SevenNet-l3i5 (machine-learned potential) predicts that GeSb2Te4 in R-3m has a mean atomic volume of 30.6 Å^3/atom.
r²SCAN gives Nb4C3Si in P6_3/mmc ([0001] axis strained by -3%, remaining dimensions unchanged) (remark: doubtful) an electronic DOS in a window of about ±0.4 eV centered on the Fermi energy of 0.332 states/eV per atom and a strain-induced change in total energy of 14.76 meV atom⁻¹.
GGA-PBE gives magnesium cobalt phosphide (Mg5Co9P7) in P-6 (+1% axial strain in the [0001] direction) a computed band-gap energy of 0.00 eV.
PET-OMat-S+D3(BJ) (machine-learned potential) predicts that Ge4SSe7 in C2 (+1.5% biaxial strain in the (010) plane, other dimensions held) (remark: doubtful: it relaxed to a cell whose proportions differ from the given one's by over 8%) has a strain-induced change in total energy of 2.322 meV atom⁻¹ and a mean in-plane normal stress in the tension-positive convention of 0.921 GPa.
GGA-PBE predicts that zirconium titanium sulfide (ZrTiS4) in Cmmm has a mean atomic volume of 21.6 Å^3/atom.
AM05 gives TiGeSiO6 in P2 (remark: doubtful: it includes the strain energy of another functional's geometry) a formation energy from the elements of -2.41 eV per atom.
r²SCAN gives HfVN2 in P4/mmm (-2.4% uniaxial strain along [100]) (remark: not the ground state) an electronic DOS in a window of about ±0.2 eV centered on the Fermi energy of 0.339 states/eV per atom, a mean Fermi speed of 4.796 10⁵ m/s, a spin polarization near the Fermi level of 42.35 % and a largest atomic spin magnetic moment of 1.851 Bohr magnetons.
GW (G0W0@PBEsol) gives tungsten nitride (WN2) in P6_3/mmc a computed band-gap energy of 1.68 eV.
GGA-PBE gives Zn2Cd2O3S in P4/mmm a formation energy from the elements of -1.04 eV per atom.
LAK predicts that SiSn in P63mc (remark: doubtful: it includes the strain energy of another functional's geometry) has an E − E(P2/c) of -399.6 meV atom⁻¹.
GGA-PBE predicts that tantalum vanadium nitride (TaVN2) in Amm2 (biaxially strained by +0.8% in the (001) plane) has a mean atomic volume of 10.0 Å^3/atom.
DFT-LDA predicts that PtSSe in P1 has an electronic DOS in a window of about ±0.4 eV centered on the Fermi energy of 0.206 states/eV per atom.
rev-vdW-DF2 predicts that GaB3N2P2 in P-6m2 (on the lattice of AlB3N2P2) has an average distance from each atom to its closest neighbor of 1.770 Å and a ⟨d⟩ from the Ga site to its 3 NNs of 1.769 Å.
GGA-PBEsol gives a 2D form of HfNI (+2% equibiaxial in-plane strain) a strain-induced change in total energy of 10.93 meV atom⁻¹ and a mean normal membrane stress (tension positive) of 4.479 N/m.
GGA-PBEsol gives a 2D form of titanium selenide (TiSe2) (with the lattice vectors of SnSe2) a softest optical mode frequency at q = 0 (negative if unstable) of -77.75 cm^-1.
LDA (VWN) gives Mn2FeCo in P4/mmm (+1% uniaxial strain along [001]) a net magnetization of 1.71 μB/atom.
MACE-MPA-0 (machine-learned potential) predicts that Ag2ZnSnTe4 in I-42m has a bulk modulus K of 36 GPa.
SevenNet-l3i5 (machine-learned potential) predicts that scandium indium aluminum nitride (Sc2InAl2N5) in Immm (external pressure of 6 GPa) has a mean atomic volume of 10.5 Å^3/atom.
GFN1-xTB (tight binding) gives MoSSe in P-3m1 (remark: doubtful: it relaxed to a cell whose proportions differ from the given one's by over 8%) a bulk modulus K of 48 GPa.
GGA-PBE gives gallium aluminum nitride (Ga5Al3N8) in Cm a computed minimum direct band gap of 2.551 eV.
PET-OMAD-S (machine-learned potential) predicts that HfN in F-43m has a VRH shear modulus G of 74.50 GPa, a Hill-averaged Young's modulus of 198.2 GPa, an E − E(P63/mmc) of 305.3 meV atom⁻¹, a Poisson's ratio (Hill) of 0.330, a longitudinal acoustic velocity (polycrystalline average) of 5.137 km s⁻¹ and a vt (polycrystal) of 2.588 km s⁻¹. In experiments on HfN (Fm-3m), the Poisson's ratio is 0.28 (sound velocity). In experiments on HfN (NaCl type, Fm-3m), the Young's modulus is 464 GPa. In experiments on HfN (rock salt, Fm-3m), the shear modulus is 174 GPa.
GGA-PBEsol gives wurtzite CdS an elastic constant C33 of 88.86 GPa, an elastic constant C44 of 13.58 GPa, a Poisson's ratio (Hill) of 0.379, a longitudinal acoustic velocity (polycrystalline average) of 4.101 km s⁻¹, a vt (polycrystal) of 1.812 km s⁻¹ and a Debye temperature from elastic constants of 208.0 K. As measured, it has a C33 of 93.9 GPa (hexagonal (6mm), single crystal), a C44 of 14.3 GPa (hexagonal, single crystal), a Poisson's ratio of 0.38, a longitudinal speed of sound of 4.47 km/s, a transverse speed of sound of 1.84 km/s (wurtzite) and a Debye temperature of 215 K (hexagonal).
DFT-LDA predicts that ZnSiN2 in P-6m2 has an electronic DOS in a window of about ±0.2 eV centered on the Fermi energy of 0.272 states/eV per atom, a mean Fermi speed of 5.168 10⁵ m/s, an elastic constant C11 of 337.0 GPa, an elastic constant C12 of 384.8 GPa, an elastic constant C13 of 3.70 GPa and an elastic constant C33 of 158.4 GPa.
rSCAN gives indium aluminum antimonide (InAlSb2) in R3m a computed minimum direct band gap of 0.604 eV.